Calculated properties

| Crystal | Space group | Case | Theory | Remark | Result | experiment |
|---|---|---|---|---|---|---|
| Al3Co | #194 | (0001) surface plane, 3.7 Å film | r2SCAN+SOC | - | E_vac − E_F 4.0 eV | - |
| In8P3As4Sb | R3m | neutral In vacancy (site 8 of 8), 48-atom cell | HISS | doubtful: the moment doesn't fit the electron count, so bands are partly filled on this k-mesh | calculated largest energy gap near the Fermi level 0.528 eV; calculated E_gap (HOMO-LUMO) 0.000 eV; total spin moment m_s of the cell 2 μ_B; maximum site-projected spin moment 0.576 μ_B | - |
| AlAu | #162 | Tl atom occupying an Al lattice site, 1 in 18 | HSE | - | electronic density of states near the Fermi level (within about 0.4 eV) 0.175 states/eV per atom | - |
| CoFe2Mn2 | #166 | - | r²SCAN | - | stiffness matrix element C33 616.5 GPa; stiffness matrix element C44 126.4 GPa; ν (Hill average) 0.278; polycrystalline longitudinal sound velocity 7.508 km s⁻¹; transverse wave speed c_T in a polycrystalline solid 4.166 km s⁻¹; Debye temperature from elastic wave velocities 638.4 K | - |
| As2B7P3Sb2 | #160 | Te atom occupying a Sb lattice site (site 2 of 2), 1 in 8 | optB88-vdW | - | calculated largest energy gap near the Fermi level 0.614 eV; calculated E_gap (HOMO-LUMO) 0.000 eV | - |
| B2NbNi | #62 | - | SevenNet-l3i5 (machine-learned potential) | - | atomic volume 10 Å³/atom | - |
| C4Hf8N | #166 | Zr atom occupying a Hf lattice site (3-fold site), 1 in 16 | r²SCAN | - | substitution energy 0.0 eV | - |
| CrGe2LiO6 | #15 | - | HSE | - | atomic volume 11 Å³/atom | CrGe2LiO6 (P21/c): volume = 10.79 Å³/atom (295 K, diffraction) |
| Cl6GeK2 | #87 | neutral H interstitial, 36-atom cell | r²SCAN | - | displacement d_max of the most displaced host atom 0.641 Å | - |
| NiGeP3 | Cc | (010) surface, 10.6 Å film | GGA-PBEsol | - | electronic density of states near the Fermi level (within about 0.2 eV) 0.241 states/eV per atom | - |
| Ni2SiZr | #194 | (10-10) surface plane, 10.2 Å film | HSE | - | calculated energy gap 0.0 eV | - |
| In4NiPd | #69 | Mg atom occupying an In lattice site, 1 in 16 | SevenNet-l3i5 (machine-learned potential) | - | substitution energy -0.4 eV | - |